Computed values

According to GAM, a neutral vacancy on the F sublattice in CuSrNaF6 (P312) (27-atom cell, from the pure elements) (remark: doubtful: it includes the strain energy of another functional's geometry) has a formation energy of 1.72 eV. According to r²SCAN, Li substituting for Cu (next to 8 In and 2 Ni) in NiAgCu2In8 (C222) (1 in 6) has a substitution energy of -0.36 eV. According to mBEEF, substitutional Cr on the Bi site (6-fold site) in BiO2 (P-1) (1 in 12) has a net spin moment of the cell of 1 μB and a largest spin moment on one atom of 1.174 μB. According to PET-OMAD-S (machine-learned potential), Cu4Ge2SeSTe4 (Cm) has a transverse speed of sound in a polycrystal of 1.852 km/s and an elastic Debye temperature of 215.0 K. According to rVV10, ZrFeBr6 (C2/m) has a largest spin moment on one atom of 3.463 μB. According to vdW-DF3-opt2, a two-dimensional crystal of MoTiSe4 (Cm) (3 layers) has a density of states within about 0.2 eV of the Fermi level of 0.602 states/eV per atom. At the MS2 level, Pt3Mg (Pm-3m) shows a volume of 14.8 Å³/atom. As measured, Pt3Mg (P4/mmm) has a volume of 14.00 Å³/atom (diffraction). According to optB88-vdW, a neutral vacancy on the S sublattice (site 4 of 8) in Sn3HfS8 (Pm) (24-atom cell, from the pure elements) (remark: doubtful: it includes the strain energy of another functional's geometry) has a formation energy of 1.64 eV.